Calculated properties

When Ta substituting for Ca (Ta(Ca)) (18-fold site) in Zn7Pt4Ca3 (space group P-1) (1 in 6) is calculated with mBEEF, the density of states N(E) averaged over approximately E_F ± 0.4 eV is 0.381 states/eV per atom.
We ran HSE03 on HgSn2SeTe2 (space group C2) and found that its volume is 29.4 Å³/atom.
Experimentally, Ni2Si (P63/mmc) has a volume of 10.51 Å³/atom (diffraction). We ran DFT (PBEsol) on dinickel silicide (space group P-62m) and found that its volume is 10.7 Å³/atom.
When Bi substituting for Tc (Bi(Tc)) in TcSrO3 (space group C2/m) (1 in 6) is calculated with DFT (PBEsol) (remark: doubtful: two programs disagree under PBEsol), the calculated highest occupied to lowest unoccupied eigenvalue gap is 0.153 eV.
We ran PET-OMAD-S+D3(BJ) (machine-learned potential) on a neutral Tl monovacancy (V(Tl)) (site 2 of 2) in TlRbBr3 (space group R-3) (40-atom cell, from the pure elements) and found that its formation energy is 1.30 eV.
When Hf substituting for W in scheelite-type BaWO4 (space group I41/a) (1 in 8) is calculated with DFT (PBEsol), the cell spin magnetic moment is 2 μ_B and the largest local magnetic moment (spin contribution) is 0.377 μ_B.
We ran HSE06 hybrid DFT on a neutral Ba vacancy in LiBaSb (space group P63/mmc) (24-atom cell) (remark: doubtful: the moment doesn't fit the electron count, so bands are partly filled on this k-mesh) and found that its calculated largest gap near E_F is 1.120 eV, its calculated highest occupied to lowest unoccupied eigenvalue gap is 0.000 eV, its cell spin magnetic moment is 1 μ_B and its largest local magnetic moment (spin contribution) is 0.117 μ_B.
We ran HSE06 hybrid DFT on Sn substituting for Nb (Sn(Nb)) in NbCrCN (space group R3m) (1 in 7) and found that its density of states N(E) averaged over approximately E_F ± 0.4 eV is 0.130 states/eV per atom, its spin polarisation in the vicinity of the Fermi level is -82.04 %, its cell spin magnetic moment is 15 μ_B and its largest local magnetic moment (spin contribution) is 2.525 μ_B.
When Cd6S2SeTe3 (space group Cm) is calculated with DFT (PBEsol), the volume is 29.8 Å³/atom.
When Fe4Mn3 (space group I4/mmm) is calculated with PET-OMat-S (machine-learned potential), the bulk elastic modulus is 178 GPa.
When C substituting for Ni in Ni2SiO4 (space group Fd-3m) (1 in 16) is calculated with RS-DDH, the calculated largest gap near E_F is 3.326 eV, the calculated highest occupied to lowest unoccupied eigenvalue gap is 3.326 eV, the cell spin magnetic moment is 30 μ_B and the largest local magnetic moment (spin contribution) is 1.726 μ_B.
We ran HSEsol on neutral Mg on the Si site (Mg(Si)) in a sheet of SnMgSi2O6 (30-atom cell) (remark: doubtful) and found that its ionization potential is 4.64 eV.
When a dihafnium nitride(10-10) slab (space group P-3m1) (11.1 Å film) is calculated with HSE06 hybrid DFT (remark: doubtful: it includes the strain energy of another functional's geometry), the surface energy γ is 2.76 J/m^2.
When Na2K3RbAs2 (space group P3m1) is calculated with r2SCAN meta-GGA, the volume is 33.2 Å³/atom.
We ran r2SCAN meta-GGA on a neutral Ga monovacancy (V(Ga)) (site 1 of 3) in Ga4Pt3RuY2 (space group P-4m2) (30-atom cell, from the pure elements) (remark: doubtful: it includes the strain energy of another functional's geometry) and found that its formation energy is 1.70 eV.
When a two-dimensional crystal of Mo2TaS6 (space group Cm) (1 layer) is calculated with HSE06+D3(BJ) (remark: doubtful: it includes the strain energy of another functional's geometry), the ΔH_f is -0.98 eV per atom.